First-principles data

Compound, Space group, Case, Theory, Remark, Result, expt.
BeSiB₂P₄, #82, -, r2SCAN, -, net moment 0.00 μB per atom, -
HgTiO₃, #14, -, r2SCAN, -, energy of formation -2.10 eV per atom, -
half-Heusler NbCoSb, -, -, r2SCAN, -, volume 17.5 Å³ per atom, -
Sr₂ZnGe, #11, -, r2SCAN, -, computed band gap 0.06 eV, -
TlCa₅Ge₉O₂₄, #1, -, HSE06, -, density 5.21 g/cm³, -
Rb₂PtTeO₅, #63, -, r2SCAN, -, volume 15.8 Å³ per atom, -
Na2TaW5N8, P-6m2, -, r2SCAN, -, shear modulus 151 GPa; Young's modulus 376 GPa, -
Na₁₄Li(110) surface, #87, -, r2SCAN, -, work function 2.62 eV, -
AuTi₆O₁₂Cl, #15, -, HSE06, -, net moment 0.00 μB per atom, -
Ba2Pt2Al, Immm, -, r2SCAN, -, density 8.59 g/cm³; energy above competing phases 81 meV/atom; cohesive energy 4.63 eV/atom; states at Fermi level 0.44 per eV per atom, -
Sc₃AsS₃, #221, -, r2SCAN+rVV10, -, volume 20.5 Å³ per atom, -
CuMg₂AlTe₄(210) surface, #7, -, r2SCAN+rVV10, -, surface energy 0.46 J/m², -
Sn₃O₄, #14, -, HSE06, -, computed band gap 2.76 eV, "Sn3O4 (P21/c): band gap 2.46 eV (powder, nanostructure, UV-vis diffuse reflectance)"
Li₃Ti₃Ta₅Ir₈Si₈(100) surface, #25, -, r2SCAN, -, work function 4.00 eV, -
NiFe2O4, I-42d, -, HSE06, -, computed band gap 2.93 eV, -
CaNb₂O₄, #62, -, HSE06, -, computed least direct gap 0.38 eV, -
NiCuZn₂(103) surface, #123, spin polarisation off, r2SCAN, perhaps lowered by a distortion, surface energy 1.45 J/m², -
V₇(BO₃)₈, #148, -, r2SCAN+U, -, energy of formation -2.55 eV per atom, -
Co3Ni4, I4/mmm, -, r2SCAN, -, largest atomic moment 1.99 μB; magnetisation 1.30 T; size of the spin polarisation at Fermi level 68 %; lead of parallel spins over the best other order 43 meV per magnetic atom, -
TlTi3S6, C2/m, -, r2SCAN, -, density 3.82 g/cm³; energy above competing phases 70 meV/atom; cohesive energy 4.74 eV/atom; states at Fermi level 0.25 per eV per atom, -
BaCuP(101̄2) surface, #194, -, r2SCAN+rVV10, -, surface energy 0.80 J/m², -
RbBiO3, C2/m, -, HSE06, -, computed band gap 2.63 eV, -
La3BiO3, C2/m, (100) surface, r2SCAN, -, surface energy 0.61 J/m², -
Zn₃Be₈InTe₁₂, #1, -, HSE06, -, computed band gap 0.92 eV, -